{"compound": "NaInO₂", "space_group": "#166", "method": "PBEsol+D3", "formation energy [eV per atom]": -1.86}
{"compound": "Mg2GaAl2", "space_group": "P2/m", "method": "PBEsol", "formation energy [eV per atom]": -0.03}
{"compound": "Ba₆SbP₅", "space_group": "#157", "method": "r2SCAN", "formation energy [eV per atom]": -1.20}
{"compound": "Ir₃Cu₇", "space_group": "#8", "method": "PBEsol", "formation energy [eV per atom]": 0.10}
{"compound": "LiIr2NaO6", "space_group": "R3", "method": "RPA@r2SCAN", "remark": "doubtful: it includes the strain energy of another functional's geometry", "formation energy [eV per atom]": -1.03}
{"compound": "Ga₄Bi₃N", "space_group": "#221", "method": "BEEF-vdW", "formation energy [eV per atom]": 0.64}
{"compound": "CaLaNi₄As₄", "space_group": "#123", "method": "LDA", "remark": "doubtful: it includes the strain energy of another functional's geometry", "formation energy [eV per atom]": -0.78}
{"compound": "TiCu4", "space_group": "I4/m", "method": "mBEEF", "remark": "doubtful: it includes the strain energy of another functional's geometry", "formation energy [eV per atom]": -0.11, "lab value": "TiCu4 (Pnma): formation enthalpy = -27.65 kJ/mol (calorimetry)"}
{"compound": "MgZrIrIn", "space_group": "#216", "method": "r2SCAN", "formation energy [eV per atom]": -0.58}
{"compound": "MnPd₂Pt₉", "space_group": "#123", "method": "PBEsol", "formation energy [eV per atom]": -0.13}
{"compound": "Hf₃SSe₂Te₃", "space_group": "#156", "method": "rMS-RPBEl", "remark": "doubtful: it includes the strain energy of another functional's geometry", "formation energy [eV per atom]": -1.08}
{"compound": "Mn₄GaC₂As", "space_group": "#187", "method": "MACE-MPA-0 (machine-learned potential)", "formation energy [eV per atom]": -0.13}
{"compound": "SrAu5Zn", "space_group": "I-4m2", "method": "PBEsol", "formation energy [eV per atom]": -0.41}
{"compound": "Sr₆SnSiO₂", "space_group": "#123", "method": "HSE06", "remark": "doubtful: it includes the strain energy of another functional's geometry", "formation energy [eV per atom]": -1.47}
{"compound": "Sc3InGa2N6", "space_group": "Amm2", "method": "LDA", "remark": "doubtful: it includes the strain energy of another functional's geometry", "formation energy [eV per atom]": -1.20}
{"compound": "CaGeSe₂O₈", "space_group": "#166", "method": "LDA", "formation energy [eV per atom]": -1.10}
{"compound": "MnFe3Ge4", "space_group": "R3", "method": "PBEsol", "formation energy [eV per atom]": -0.20}
{"compound": "NiPd₅Cd₂", "space_group": "#139", "method": "LDA", "remark": "doubtful: it includes the strain energy of another functional's geometry", "formation energy [eV per atom]": -0.13}
{"compound": "V2MoSe2Te4", "space_group": "P3m1", "method": "r2SCAN+rVV10", "formation energy [eV per atom]": -0.47}
{"compound": "HgMg₅Se₄Te₂", "space_group": "#156", "method": "TM", "formation energy [eV per atom]": -0.92}
{"compound": "Y₂CoIr₂Pd", "space_group": "#12", "method": "MACE-MPA-0 (machine-learned potential)", "remark": "not the ground state", "formation energy [eV per atom]": -0.64}
{"compound": "Fr₃Cs₂AgSbP", "space_group": "#160", "method": "PBEsol", "formation energy [eV per atom]": -0.28}
{"compound": "Hf₂NiSi₂", "space_group": "#12", "method": "r2SCAN+rVV10", "remark": "doubtful: it includes the strain energy of another functional's geometry", "formation energy [eV per atom]": -0.92}
{"compound": "MnAu₂Ag₆", "space_group": "#2", "method": "r2SCAN", "formation energy [eV per atom]": -0.07}